Computed values

compound & symmetry & case & theory & remark & result & experiment \\
\hline
CuSeO4 & No. 63 & - & RPBE & - & highest spin moment of any atom 0.589 μ_B & CuSeO4 (Pnma): ordered moment 0.9 μB (for Cu, give or take 0.1, at 7.2 K, by neutron diffraction, on a powder) \\
Ga2NSb & No. 115 & - & SevenNet-l3i5 (machine-learned potential) & doubtful: it relaxed to a cell whose proportions differ from the given one's by over 8% & atomic volume 19 Å^3/atom & - \\
MgZn2O3 & No. 156 & - & PBE & - & hole effective mass (harmonic mean over directions) 0.755 m₀ & - \\
WSe2 & - & sheet & HSE03 & - & theoretical direct gap Eg,dir 1.837 eV & - \\
InAlSn4O2 & P-6m2 & - & PBEsol & - & calculated density 6.352 g/cm3; nearest-neighbor distance averaged over all atoms 2.634 Å; unit-cell parameter a 3.243 Å; unit-cell parameter c 18.62 Å; avg. NN distance at the O site (6 neighbors) 2.712 Å & - \\
Pb2BiNbO6 & No. 38 & - & mBJ & - & hole effective mass (harmonic mean over directions) 0.730 m₀ & - \\
MgSnAs2 & No. 156 & - & HSE06 & - & theoretical band-gap energy 0.0 eV & - \\
WMoTe4 & - & 2D slab & r2SCAN & - & E_vac − E_CBM 3.6 eV & - \\